Calculated properties

When spinel Fe2CaO4 is calculated with r2SCAN meta-GGA, the calculated band gap is 1.49 eV. When Fe2CaO4 (orthorhombic, Pnma) is measured, the band gap is 1.9 eV. We ran HSE06 hybrid DFT on MnNaSb in No. 129 and found that its formation energy is -0.53 eV per atom. When SnRu2Pa2 in No. 65 is calculated with r2SCAN meta-GGA, the formation energy is -0.63 eV per atom. When FeBaO3 in No. 160 is calculated with r²SCAN+U, the density is 6.08 g/cm³ and the energy above competing phases is -49 meV/atom. When FeBaO3 (perovskite type) is measured, the density is 6.303 g/cm³ (X-ray cell volume). When Ir2LaP2 in No. 5 is calculated with DFT (PBE), the volume is 18.9 Å³ per atom. When V3Cr3O10 in No. 2 is calculated with r²SCAN+U, the largest atomic moment is 2.46 μB, the magnetisation is 0.94 T and the lead of parallel spins over the best other order is 2 meV per magnetic atom. We ran HSEsol on Sn3Ba3KCl13 in No. 143 and found that its calculated least direct gap is 4.53 eV, its calculated band gap with spin-orbit coupling is 4.37 eV, its density is 3.29 g/cm³ and its energy above competing phases is 54 meV/atom. We ran r2SCAN meta-GGA on BiSrLi in No. 129 and found that its formation energy is -1.00 eV per atom. When Mn2SiO4 in No. 70 (transition: Néel) is calculated with r²SCAN+U fit to orders, Monte Carlo, the Néel temperature by the fit to orders is 111 K. In experiments on Mn2SiO4 (orthorhombic, Pnma), the Néel temperature is 50 K. We ran r2SCAN meta-GGA on LiSiBO4 in No. 82 and found that its density is 2.77 g/cm³ and its energy above competing phases is -12 meV/atom. When ordered Na0.5Li0.5F in No. 227 is calculated with HSE06 hybrid DFT, the calculated band gap is 9.62 eV. We ran r2SCAN meta-GGA on Pd2MnF6 in No. 136 and found that its calculated least direct gap is 0.83 eV. We ran r2SCAN meta-GGA on CaCu5-type Co5Y and found that its largest atomic moment is 1.85 μB, its magnetisation is 1.12 T, its size of the spin polarisation at Fermi level is 79 % and its lead of parallel spins over the best other order is 71 meV per magnetic atom. Measurements on it find an ordered moment of 1.72 μB (for Co, polarized neutron diffraction) and a saturation magnetisation of 1.06 T (hexagonal). We ran r2SCAN meta-GGA on CaNiRh in Imma and found that its net magnetic moment is 0.00 μB per atom. We ran r²SCAN+U on FePbF7 in No. 12 and found that its largest atomic moment is 4.02 μB, its magnetisation is 0.00 T and its lead of parallel spins over the best other order is -27 meV per magnetic atom. When Nb3CsTe3 in No. 11 (spin polarization neglected) is calculated with r²SCAN+rVV10, the volume is 30.9 Å³ per atom.